Calculated properties

AgCuBr2 (P-4m2), at the lattice parameters of AgCuCl2 by HSE06 → calculated direct band gap 2.483 eV
phenacite-type Ge3N4, +0.5% biaxial strain parallel to (0001) by RPBE → calculated direct band gap 2.104 eV
beta-TeO3, at 5 gigapascals by HSE06@PBE → calculated direct band gap 2.709 eV
GaAl3P2Sb2 (P-4m2), +1% biaxial strain parallel to (001) by PBE+D3(BJ) → calculated direct band gap 0.760 eV
Cd2SeTe (P-4m2) by GW (G₀W₀@PBE) → calculated direct band gap 1.081 eV
SiGeO4 (P21) by rSCAN → calculated direct band gap 5.207 eV
W4S3Se5 (Cm), under uniaxial strain of +3% in the [010] direction by GFN1-xTB (tight binding) → calculated direct band gap 1.718 eV
Na3NbO8 (I-42m), +2% biaxial strain parallel to (001) by PBEsol → calculated direct band gap 2.610 eV
FeB2 (Pnma), +2% biaxial (010) strain at constant perpendicular cell length by HSE06 → calculated direct band gap 1.410 eV
PbSb2O6 (R-3m), at 4.5 gigapascals by B3LYP → calculated direct band gap 3.938 eV
LiInPCl (R3m), at 4 GPa by PBE+D3(BJ) → calculated direct band gap 1.381 eV
Bi5SbSeTe8, sheet, +2% biaxial strain in its plane by PBE → calculated direct band gap 0.859 eV
orthorhombic perovskite NaMgF3, under uniaxial strain of +4.5% in the [100] direction by HSE03 → calculated direct band gap 8.780 eV
alpha-quartz SiO2 (P3_221) by GW (G₀W₀@PBE) → calculated direct band gap 9.186 eV; vs expt.: SiO2 (P42/mnm): optical gap 8.75 eV (single crystal, 290 K, optical absorption threshold)
CuAu-ordered GaAlN2 (P-4m2) by HSE06@PBE → calculated direct band gap 4.372 eV
Mg2SSe (P3m1) by PBE → calculated direct band gap 2.758 eV
zincblende GeC, +2% biaxial strain parallel to (001) by PBE0@PBE → calculated direct band gap 4.799 eV
Zn2Al2O5 (P6_3/mmc), at 8 gigapascals by PBEsol+D3(BJ) → calculated direct band gap 2.431 eV
Cd2SSe (R3m), at 3 gigapascals by HSE06@PBE → calculated direct band gap 1.518 eV
cubic HfO2 (Fm-3m) by HSE06@PBE → calculated direct band gap 5.551 eV; vs expt.: HfO2 (phase not stated): smallest direct gap 5.9 eV
CaFe2O4-type CaCo2O4, under uniaxial strain of -0.5% in the [100] direction by r2SCAN → calculated direct band gap 1.222 eV
tetragonal PbTiO3 (P4mm), +3% biaxial strain in the (001) plane, other dimensions held by r2SCANh → calculated direct band gap 3.278 eV
rutile GeO2 (P42/mnm), -4.5% uniaxial strain along [001], other dimensions held by PBE+D3(BJ) → calculated direct band gap 1.982 eV; vs expt.: unstrained GeO2 (rutile, P42/mnm): band gap 4.68 eV (10 K, optical absorption)
ZrTi3O8 (C222), under uniaxial strain of +2% in the [001] direction by vdW-DF-cx → calculated direct band gap 2.165 eV
ScB2N3 (Amm2), at the lattice parameters of AlB2N3 by r2SCAN+rVV10 → calculated direct band gap 1.030 eV
WMoS4, two-dimensional crystal by HSE06 (remark: doubtful: the step to a band edge, which was taken from another method's bands, may not hold here) → calculated direct band gap 0.253 eV
NaI (Fm-3m) by r2SCAN+D3(BJ) → calculated direct band gap 4.553 eV; vs expt.: band gap 5.9 eV (at an uncertain temperature)
wurtzite AlAs (P6_3mc), under uniaxial strain of -1.2% in the [11-20] direction by GW (G₀W₀@PBE) → calculated direct band gap 2.446 eV; vs expt.: unstrained AlAs (F-43m): smallest direct gap 3.0 eV (300 K)
HfZrGe2Se8 (P2) by HSE06@PBE → calculated direct band gap 1.399 eV
YSc2Al2N5 (R3m), +1.5% biaxial (10-10) strain at constant perpendicular cell length by PBE → calculated direct band gap 1.106 eV
Ba2ZrSnO6 (Fm-3m) by HSE06@PBE → calculated direct band gap 6.131 eV; vs expt.: BaZr0.5Sn0.5O3 (alloy, Pm-3m): band gap 4.2 eV (UV-vis diffuse reflectance at room temperature)
Rb5Cl3Br2 (Immm), +1% biaxial (001) strain at constant perpendicular cell length by PBEsol → calculated direct band gap 4.388 eV